{"formula": "C54 Si₂Ti", "sg": "#70", "case": "tungsten substituting for titanium, 1 in 12", "xc": "r2SCAN meta-GGA", "remark": "doubtful: it includes the strain energy of another functional's geometry", "substitutional energy [eV]": 0.58}
{"formula": "B2 RuSc", "sg": "#221", "lab value": "volume = 16.43 Å³/atom (diffraction)", "xc": "DFT (PBEsol)", "average volume per atom [Å³ per atom]": 15.9}
{"formula": "BiI₂S₂Sb", "sg": "#31", "case": "2D sheet, 2 layers", "xc": "PBE+D3(BJ)", "hole eff. mass (directional harmonic avg.) [m_0]": 0.989}
{"formula": "SnSiO4", "sg": "I-4", "case": "(100) surface, 10.5 Å film", "xc": "DFT (PBEsol)", "surface formation energy [J m-2]": 0.62}
{"formula": "Sb2S3", "sg": "R-3m", "case": "Pb substituting for Sb, under -0.5% of biaxial strain in the (0001) plane, 25% Pb", "xc": "optB88-vdW", "computed highest occupied to lowest unoccupied eigenvalue gap [eV]": 0.000}
{"formula": "HfO₄Zr", "sg": "#4", "case": "(100) facet, 10.1 Å film", "xc": "DFT (PBEsol)", "IP [eV]": 7.10}
{"formula": "AgTeTl", "sg": "#62", "xc": "r2SCAN meta-GGA", "computed width of the largest electronic gap close to E_F [eV]": 0.890, "computed highest occupied to lowest unoccupied eigenvalue gap [eV]": 0.890}
{"formula": "CdS₅Zn₄", "sg": "#160", "case": "(112̄0) facet, 7.7 Å film", "xc": "B3LYP+D4", "conduction band minimum below the vacuum level [eV]": 3.22}